| compound | symmetry | system | method | remark | result | experiment |
|---|---|---|---|---|---|---|
| V2Cd10Al3 | No. 58 | - | PBE | - | calculated gap between occupied and unoccupied bands at the sampled k-points (may overestimate the band gap, reported as 0 below 0.1 eV) 0.00 eV | - |
| Sc3InN4 | No. 166 | +2.4% strain applied along the [0001] axis | WC | - | orientationally averaged effective hole mass (harmonic average) 0.404 m_e | - |
| PdTe2 | No. 164 | at the lattice parameters of NiTe2 | rev-vdW-DF2 | - | mean density of states in a window of roughly ±0.2 eV centred on E_F 0.487 states/eV per atom | - |
| CsNa4 | No. 71 | - | r2SCAN | without LO-TO splitting | highest-frequency Γ mode without LO–TO splitting 112 cm^-1 | - |
| NbCd | No. 51 | +0.5% biaxial strain parallel to (001) | PBEsol | - | V/N 18.6 Å³ per atom | - |
| HgCdSeTe | R3m | - | MACE-MPA-0 (machine-learned potential) | - | V/N 26.9 Å³ per atom | - |
| CaSnO3 | R-3 | at 3 GPa | rigid-ion Morse (force field) | - | V/N 13.1 Å³ per atom | CaSnO3 (R-3) at ambient pressure: volume 13.29 Å³/atom (diffraction) |
| W3Mo5N8 | P3m1 | +3% biaxial strain in the (0001) plane, other dimensions held | PBE | - | ΔE vs. the undeformed cell 36.82 meV atom⁻¹; mean in-plane stress σ_∥ (positive = tensile) 18.82 GPa | - |
| cubic SrSnO3 | - | -2% strain applied along the [111] axis | PBE | - | cell parameter a 4.100 Å; ρ_calc 6.133 g/cm3; average nearest-neighbor distance ⟨d_NN⟩ 2.215 Å; shortest Sr–X distance (X in the first shell) 2.874 Å; maximum first-shell bond length around strontium 2.923 Å; mean transverse normal strain 0.534 % | unstrained SrSnO3 (orthorhombic, Pnma): density 6.56 g/cm³ (powder, X-ray density) |
| cubic perovskite BaTiO3 | - | +2% strain applied along the [001] axis | GW (G0W0 from PBE) | - | calculated E_g 3.02 eV | unstrained BaTiO3 (Pm-3m): band gap 3.41 eV (thermal gap from high-temperature equilibrium conductivity (above 600 C), conductivity minimum vs PO2) |
| IrPtGeSi | No. 6 | - | PBE | - | average distance from the Ir site to its 10 nearest neighbors 2.708 Å | - |
| CdZnSe2 | P-4m2 | - | PET-OMat-S (machine-learned potential) | without LO-TO splitting | highest-frequency Γ mode without LO–TO splitting 185 cm^-1 | - |
| HfZrTi2O8 | No. 8 | - | GLLB-SC | doubtful | average electron effective mass 2.85 m_e | - |
| CoNiCu | Imm2 | - | EAM (force field) | - | isotropic shear modulus μ (Hill approximation) 71.32 GPa; E_VRH 186.6 GPa; Poisson's ratio (Hill) 0.308; aggregate compressional wave velocity V_P 5.373 km/s; polycrystalline shear wave velocity 2.830 km/s; Debye temperature Θ_D from the average sound velocity 420.3 K | - |
| TiSiO4 | No. 65 | - | GW (G0W0 from PBEsol) | - | calculated E_g 2.85 eV | - |
| MgZn3S2Te2 | No. 156 | - | PBE+D3(BJ) | - | min. optical phonon freq. at Γ (imag. as negative) 27.37 cm^-1 | - |
| Nd2NiSn3 | P6/mmm | - | PBE | - | cell parameter a 9.143 Å; lattice parameter c 4.295 Å | - |
| Ga5AlP6 | No. 8 | - | GFN1-xTB (tight binding) | - | V/N 22.3 Å³ per atom | - |
| ScAl3C3 | No. 194 | - | LDA | without LO-TO splitting | highest-frequency Γ mode without LO–TO splitting 798 cm^-1 | - |
| LiC | No. 71 | +1.5% strain applied along the [001] axis | PBE | - | ΔE vs. the undeformed cell 0.373 meV atom⁻¹; uniaxial normal stress (compression negative) 1.210 GPa | - |
| CsFeS2 | No. 71 | - | r2SCAN | - | V/N 29.6 Å³ per atom | volume 28.79 Å³/atom (diffraction) |
| TmGd2Ag3Ga8 | No. 71 | - | PBE+U | - | cell parameter a 4.355 Å; cell length b 9.575 Å; lattice parameter c 13.04 Å | - |
| CdHgSTe | Pmm2 | - | PET-OMAD-S (machine-learned potential) | - | V/N 29.5 Å³ per atom | - |
| CuO2 | No. 227 | - | PBE+U | - | mean density of states in a window of roughly ±0.4 eV centred on E_F 0.770 states/eV per atom; maximum local spin moment 0.460 μ_B | - |
| KBiS2 | R-3m | - | PBE | - | ρ_calc 4.647 g/cm3; average nearest-neighbor distance ⟨d_NN⟩ 2.959 Å; cell parameter a 4.157 Å; lattice parameter c 22.36 Å; average distance from the K site to its 6 nearest neighbors 3.223 Å | a = 4.13, c = 22.095 Å (293 K, synchrotron powder diffraction) |
| CdCaH2F2 | No. 65 | - | PBE+D3(BJ) | - | formation energy per atom -1.61 eV per atom | - |
| Li2PtGa | No. 216 | - | r2SCAN | - | V/N 13.6 Å³ per atom | volume 13.97 Å³/atom (diffraction) |
| chalcopyrite ZnSiAs2 | - | - | PBEsol | - | cell parameter a 5.595 Å; lattice parameter c 10.93 Å; ρ_calc 4.722 g/cm3; average nearest-neighbor distance ⟨d_NN⟩ 2.388 Å | a = 5.61, c = 10.88 Å (chalcopyrite, 298 K), density 4.7 g/cm³ (chalcopyrite) |
| cubic CsPbI3 | - | - | PBE0@PBE | - | calculated E_g 2.46 eV | - |
| RbOs2O6 | No. 227 | - | PBE | - | formation energy per atom -1.28 eV per atom | - |
| Cd7ZnS8 | P3m1 | -0.8% biaxial strain in the (11-20) plane | HSE06@PBE | - | calculated minimum direct band gap 2.189 eV | - |
| PbGeO3 | No. 155 | - | PBE+D3 | - | orientationally averaged effective hole mass (harmonic average) 0.798 m_e | - |